[r2SCAN0] Cd3BeSeTe3 in P3m1: volume per atom = 30.0 Å3/atom
[PET-OMAD-S (machine-learned potential)] Ag2ZnAsSeS3 in Cc: volume per atom = 22.4 Å3/atom
[PET-OMat-S (machine-learned potential)] half-Heusler ErNiSb in F-43m: volume per atom = 20.9 Å3/atom; vs measured: volume = 20.55 Å³/atom (diffraction)
[MACE-MPA-0 (machine-learned potential)] ZrNb2CrC4 in R3m: volume per atom = 11.0 Å3/atom